DFT results

| Formula | Symmetry | System | Theory | Volume per atom [Å3/atom] | experimental value |
|---|---|---|---|---|---|
| AsTe | Fm-3m | - | LDA | 24.4 | - |
| orthorhombic PbGeO$_{4}$ | No. 65 | - | GGA-PBE | 12.2 | - |
| rhombohedral NbCuO$_{3}$ | No. 167 | - | PET-OMat-S (machine-learned potential) | 11.4 | NbCuO3 (C2/m): volume 13.54 Å³/atom (diffraction) |
| trigonal Mn$_{2}$CaAs$_{2}$ | No. 164 | (0001) in-plane biaxial strain of -2% | GGA-PBE | 20.3 | - |